First-principles data

According to LDA, HfZrSe4 in P-3m1, #164 (remark: without LO-TO splitting) has a highest optical phonon frequency at Γ of 261 cm^-1.
According to PBEsol, cubic sodium tantalate in Pm-3m, #221 (remark: without LO-TO splitting) has a highest optical phonon frequency at Γ of 588 cm^-1.
At the PET-OMat-S+D3(BJ) (machine-learned potential) level, InGaSeTe in P-6m2, #187 (under biaxial strain of +1% in the (0001) plane, other dimensions fixed) (remark: without LO-TO splitting) shows a highest optical phonon frequency at Γ of 266 cm^-1.
According to MACE-MPA-0 (machine-learned potential), Mn3SeTe2 in P-3m1 (remark: without LO-TO splitting) has a highest optical phonon frequency at Γ of 160 cm^-1.
According to MACE-MPA-0 (machine-learned potential), LaBiIn2O6 in P-3m1, #164 (remark: without LO-TO splitting) has a highest optical phonon frequency at Γ of 580 cm^-1.
According to PBEsol, YAlN2 in P-6m2, #187 (remark: without LO-TO splitting) has a highest optical phonon frequency at Γ of 651 cm^-1.
At the LDA level, CdSiSe2 in P-6m2, #187 (remark: without LO-TO splitting) shows a highest optical phonon frequency at Γ of 337 cm^-1.
According to PBEsol, Li2TaNbO6 in P4/mmm, #123 (remark: without LO-TO splitting) has a highest optical phonon frequency at Γ of 910 cm^-1.
At the PBEsol level, CdInGaTe4 in P222, #16 (remark: without LO-TO splitting) shows a highest optical phonon frequency at Γ of 208 cm^-1.
At the PBEsol level, tetragonal gamma-lithium aluminum oxide (biaxially strained by +1.6% in the (001) plane) (remark: without LO-TO splitting) shows a highest optical phonon frequency at Γ of 817 cm^-1.
According to GFN1-xTB (tight binding), rock-salt InN in Fm-3m (remark: without LO-TO splitting) has a highest optical phonon frequency at Γ of 255 cm^-1. Experimentally, InN (F-43m) has a highest zone-centre phonon of 457 cm⁻¹ (film, Raman scattering).
According to PBE, Ge3Si in P-6m2, #187 (+1% [0001] uniaxial strain) (remark: without LO-TO splitting) has a highest optical phonon frequency at Γ of 434 cm^-1.